DFT results

Q: What does vdW-DF give for NiFe (P4/nmm) (+2% biaxial strain in the (110) plane)?
A: The net magnetic moment μ is 1.57 μB per atom.
As measured, unstrained NiFe (alloy, Fm-3m) has a saturation moment per atom of 1.64 μB (magnetic induction).

Task: estimate the GGA-PBEsol result for Pb3SnRu2O9 (P4/mmm) (+2% biaxial strain in the (100) plane, other dimensions held).
Answer: net magnetic moment μ 0.26 μB per atom